Computed values

crystal	space group	system	method	remark	result	experimental value
V2B3	Cmcm	-	SOGGA	-	average volume per atom 8.1 Å³ per atom	volume = 8.41 Å³/atom (diffraction)
ZrCuGa	P-6m2	-	SevenNet-0 (machine-learned potential)	doubtful: it relaxed to a cell whose proportions differ from the given one's by over 8%	single-crystal elastic constant C44 44.10 GPa; ν_VRH 0.366; longitudinal wave velocity of the polycrystalline aggregate 4.794 km s⁻¹; transverse sound velocity vt of the polycrystalline aggregate 2.205 km s⁻¹; Debye temperature derived from elastic moduli 289.5 K	-
CrRu5	Cmmm	-	DFT-r2SCAN	without LO-TO splitting	highest phonon wavenumber at q = 0 (without LO–TO splitting) 242 cm-1	-
ordered Mg0.5Hg0.5GeAs2	I-4	under uniaxial strain of -2.4% in the [001] direction	DFT-PBEsol	-	minimum optical phonon frequency ω_min at the Γ point (imaginary modes negative) 34.74 cm-1	-
NaCaLaF6	P3	-	vdW-DF	-	average volume per atom 14.1 Å³ per atom	-
Y3SiC	Pm-3m	-	DFT-PBEsol	-	minimum optical phonon frequency ω_min at the Γ point (imaginary modes negative) 128.2 cm-1	-
BaSr2Ga4O9	R32	constrained to the BaSr2In4O9 lattice	DFT-HSE06	-	calculated minimum vertical band gap 2.279 eV	-
BaS2O6	R3	-	HSE06+D3(BJ)	-	calculated VBM–CBM gap 6.90 eV	-
BePbZn2S4	I-42m	-	PET-OMat-S (machine-learned potential)	without LO-TO splitting	highest phonon wavenumber at q = 0 (without LO–TO splitting) 496 cm-1	-
Zn7S6Te	Imm2	-	r2SCAN+D3(BJ)-ATM	-	hole effective mass mh* harmonically averaged over directions 0.400 m_0	-
BaZn2Al2	P4/mmm	-	MACE-MPA-0 (machine-learned potential)	-	Voigt–Reuss–Hill shear modulus 29.56 GPa; polycrystalline Young's modulus (Hill) 73.57 GPa; single-crystal elastic constant C11 82.16 GPa; single-crystal elastic constant C12 24.98 GPa; single-crystal elastic constant C13 35.55 GPa; single-crystal elastic constant C33 75.56 GPa	-
CuAgHgSnS4	I-4	under biaxial strain of +1.5% in the (001) plane	DFT-PBEsol	without LO-TO splitting	highest phonon wavenumber at q = 0 (without LO–TO splitting) 323 cm-1	-
NaCaScF6	P3	-	DFT-HSE06	-	calculated VBM–CBM gap 8.79 eV	-
Fe5Pt	Cmmm	-	DFT-PBEsol	-	electronic density of states near the Fermi level (within about 0.2 eV) 0.696 states/eV per atom; spin polarization near the Fermi level -32.69 %; largest local spin magnetic moment μ_spin 2.689 μB	-
Ti2PtCuAl4	Amm2	-	DFT-r2SCAN	-	mass per unit volume 6.207 g/cm³; ⟨dNN⟩ 2.502 Å; unit-cell parameter a 6.408 Å; lattice parameter b 4.033 Å; c-axis length 9.571 Å; average Ti-site bond length (13 nearest neighbors) 2.959 Å	-
Tl3InF4	I4mm	-	r2SCAN+rVV10	-	hole effective mass mh* harmonically averaged over directions 1.628 m_0; highest phonon frequency at q = 0 for the cell used in the calculation 302.3 cm-1	-
YRu2P2	I4/mmm	constrained to the ScRu2P2 lattice	r2SCAN+rVV10	-	electronic density of states near the Fermi level (within about 0.2 eV) 0.336 states/eV per atom	-
Hf3Ru3BP2	P-62m	-	DFT-PBEsol	without LO-TO splitting	highest phonon wavenumber at q = 0 (without LO–TO splitting) 422 cm-1	-
tetragonal AgInSe2	-	-	GAM	-	minimum optical phonon frequency ω_min at the Γ point (imaginary modes negative) 31.34 cm-1	-
TlRbHgTe	F-43m	-	TASK	-	calculated VBM–CBM gap 2.30 eV	-
BaPdAgGa	R3m	-	DFT-HSE06	-	electronic density of states near the Fermi level (within about 0.2 eV) 0.512 states/eV per atom; mean magnitude of the group velocity on the Fermi surface 6.199 10⁵ m/s; Voigt–Reuss–Hill shear modulus 17.73 GPa; polycrystalline Young's modulus (Hill) 47.41 GPa; single-crystal elastic constant C11 89.46 GPa; single-crystal elastic constant C12 47.42 GPa	-
Co2Al5	C2/m	-	HISS	-	electronic density of states near the Fermi level (within about 0.2 eV) 0.210 states/eV per atom	-
ZrVP	I4/mmm	-	PBEsol+DMFT	-	largest long-lived d-shell local moment in the paramagnetic state 0.174 μB; largest instantaneous d-shell moment m_inst 1.793 μB; mass enhancement factor 1.162	-
Ba6Se3TeS2	C2/m	under biaxial strain of -3% in the (001) plane	PET-OMat-S (machine-learned potential)	-	energy difference ΔE with respect to the unstrained lattice 16.39 meV per atom; avg. in-plane stress (+ = tension) -2.452 GPa	-
Ru2CoNi2	C2/m	-	LDA (VWN)	-	calculated VBM–CBM gap 0.00 eV	-
Nb3RuCN3	Pm	-	DFT-HSE06	-	electronic density of states near the Fermi level (within about 0.2 eV) 0.183 states/eV per atom	-
Sc3Pt2Mg	P4/mmm	-	DFT-HSE06	-	electronic density of states near the Fermi level (within about 0.2 eV) 0.446 states/eV per atom	-
Ti2SiC	P4/mmm	-	PET-MAD-S 1.6 (machine-learned potential)	doubtful: the cell and its end members may not have kept one structure	enthalpy of mixing ΔH_mix from the Fm-3m end members TiC and TiSi 418.5 meV per atom	-
YNbN2	R-3m	-	DFT-PBEsol	-	average volume per atom 12.0 Å³ per atom	-
ordered Ba2AuAs0.5P0.5	P2/m	-	HISS	doubtful	conduction-band effective mass 0.33 m_0	-
TiIrRhAl	I-4m2	-	DFT-HSE06	without LO-TO splitting	highest phonon wavenumber at q = 0 (without LO–TO splitting) 342 cm-1	-
Ba2MgTeO6	C2/m	on the lattice of Sr2MgTeO6	DFT-PBEsol	-	calculated minimum vertical band gap 2.573 eV	-